Calculated properties

GGA-PBEsol gives Na<sub>2</sub>PS<sub>3</sub> (C2/m) a unit-cell edge length a of 6.733 Å, a b-axis lattice constant of 11.12 Å, a c of 7.516 Å, a density of 2.131 g/cc, a mean distance to the closest neighbouring atom of 2.304 Å and an angle between the a and c axes of the conventional cell of 106.5 degrees. As measured, Na2PS3 (C2/m) has a = 6.761, b = 11.233, c = 7.549 Å (single crystal, 298 K, single-crystal X-ray diffraction, on the paper's own axes).
HSE06@PBE predicts that the hafnium zirconium sulfide HfZrS<sub>4</sub> (P2/m) has a calculated E<sub>gap</sub> of 1.61 eV.
vdW-DF-cx predicts that GeSb<sub>2</sub>Se<sub>4</sub> (R3m) has a calculated min. direct gap of 0.288 eV.
LDA gives a (11-20)-oriented surface of CdHgSeTe (P3m1) (4.6-Å-thick slab) an electron affinity of 4.05 eV.